First-principles data

When AgAuCa2Co2Ge4 (C222) is calculated with HSE12s (remark: not the ground state; doubtful), the volume per atom is 19 Å3/atom. We ran PBEsol+D3(BJ) on BiCaClMg (R-3m) and found that its volume per atom is 27 Å3/atom. When BaPdSb (P-6m2) is calculated with r²SCAN-L, the volume per atom is 30 Å3/atom. We ran r²SCAN+D4 on ordered Cd0.5Mg0.5S0.75Se0.25 (Pmm2) and found that its volume per atom is 25 Å3/atom. We ran MACE-MPA-0+D3(BJ) (machine-learned potential) on CaO3Sn (Imma) and found that its volume per atom is 13 Å3/atom. Experimentally, CaO3Sn (Pm-3m) has a volume of 10.97 Å³/atom (diffraction). We ran MACE-MPA-0 (machine-learned potential) on Sr2CrNbO6 (C2/m) (at 4 GPa) (remark: not the ground state) and found that its volume per atom is 13 Å3/atom. When B4Pt3Rh (C222) is calculated with PET-OMat-S (machine-learned potential), the volume per atom is 14 Å3/atom. When Ag2Cl6Ra (Immm) is calculated with DFT-PBEsol, the volume per atom is 26 Å3/atom.